Ti4Ru7As6 (Im-3m) by r2SCAN → mass density 8.86 g/cm3, energy above the lowest-energy combination of other phases 89 meV per atom, cohesive energy of the solid 5.29 eV/atom, DOS(EF) 0.63 per eV per atom
SrHg3Ti4O12 (C2/m) by Meep, on r²SCAN with the gap of HSE06 → efficiency η of a metalens zone (λ = 532 nm) 57 %
KFeO2 (Pna21) by r²SCAN+U → mean atomic volume 16.1 A^3/atom [expt.: KFeO2 (Pbca): volume 15.55 Å³/atom (diffraction)]
Be2B2PN5 (C2) by HSE06 → mean atomic volume 6.9 A^3/atom
Ag4ZnP12 (P21) by r2SCAN → magnetic moment 0.00 μB per atom
Hf3NbN4 (Cmmm) by r2SCAN → magnetic moment 0.00 μB per atom
AgBiTeSe (R3m), temperature: 300, bands: hse06, doping: 20 by Boltzmann transport at a constant relaxation time (r²SCAN's bands fitted to HSE06's, with spin-orbit coupling) → n-type Seebeck coefficient S (CRTA, n = 10²⁰ cm⁻³, T = 300 K) -138 μV/K, transport effective mass of electrons for n = 10²⁰ cm⁻³ at 300 K 0.29 m_e, complexity factor (n-type, 10²⁰ carriers/cm³, 300 K) 8.0, (S²σ)_max for electron doping (CRTA, τ = 10 fs, T = 300 K) 22.4 μW/(cm K²), (S²σ)_max for electron doping along the highest-PF axis (CRTA, τ = 10 fs, T = 300 K) 24.4 μW/(cm K²), n-type power factor anisotropy at 300 K (best-axis peak over worst-axis value at the same doping) 1.1
Au7InGa3Rh3O14 (P63) by r2SCAN → formation energy -1.02 eV/atom
MgPd2Tl (Fm-3m) by r2SCAN → magnetic moment 0.00 μB per atom
Rb2MgGeTe4(11-1) surface (C2/c) by r²SCAN+rVV10 → surface formation energy 0.27 J/m²
CaCu9Zn4 (I4/mcm) by phonons alone in r²SCAN, at 300 K → electron λ_mfp (300 K, r2SCAN) 11.2 nm
MgZrNi4 (F-43m) by r2SCAN → compression modulus 167 GPa
Be2SnGeP4 (I-42m) by r2SCAN → aa component of the lattice thermal conductivity tensor at 300 K (BTE with r2SCAN force constants) 48.21 W m⁻¹ K⁻¹, lattice thermal conductivity along the b axis at 300 K (BTE, r2SCAN) 48.21 W m⁻¹ K⁻¹, κph ∥ c (300 K, BTE, r2SCAN) 29.62 W m⁻¹ K⁻¹, phonon MFP at 50% of cumulative κL at 300 K from the Boltzmann transport equation with r2SCAN 267.3 nm, mean κ_lat at 300 K with no phonon–isotope scattering (r2SCAN phonon BTE) 49.30 W m⁻¹ K⁻¹, Γ_4ph/Γ_total of heat-carrying phonons at 300 K (r2SCAN, BTE) 4.7 %
Sb2TeS2 (Pnma) by r²SCAN+D4 → formation energy -0.23 eV/atom
K5Ba2Te3 (R3m) by r²SCAN+rVV10 → shear modulus 3 GPa, Young's modulus 7 GPa
Zn4SiO6 (P3) by HSE06 → mean atomic volume 12.8 A^3/atom